DFT results

Cu2CoTi2 in I4/mmm, No. 139 was studied in EAM (force field), where its volume equals 14.0 Å³ per atom.
Within PET-OMAD-S (machine-learned potential), CdN6 in C2, No. 5 is found to have a volume of 14.8 Å³ per atom.
Within DFT (LDA), PbCsIBr2 in Cmc2_1, No. 36 is found to have a volume of 37.4 Å³ per atom.
Within DFT (r2SCAN), In2Hf6N in Fm-3m, No. 225 is found to have a volume of 19.4 Å³ per atom.
Within DFT (r2SCAN), V6B3C in C2/m, No. 12 is found to have a volume of 10.3 Å³ per atom.
Al6Ni5Pt in Cmmm, No. 65 was studied in r2SCAN+rVV10, where its volume equals 12.1 Å³ per atom.
Within DFT (r2SCAN), MnRuP4 in P2/m is found to have a volume of 14.0 Å³ per atom.
hexagonal perovskite Ta4Ba5O15 was studied in DFT (PBEsol), where its volume equals 14.1 Å³ per atom. When it is measured, the volume is 14.29 Å³/atom (298 K, diffraction).
Within PET-OMAD-S (machine-learned potential), Ag4AlGa3Se8 in P1 is found to have a volume of 24.3 Å³ per atom.
Within DFT (PBEsol), SnZr3O8 in P-43m, No. 215 is found to have a volume of 11.0 Å³ per atom.
Pd3Au4 in Immm was studied in DFT (PBEsol), where its volume equals 15.9 Å³ per atom.
AgK4Cl5 in I4, No. 79 was studied in DFT (r2SCAN), where its volume equals 29.0 Å³ per atom.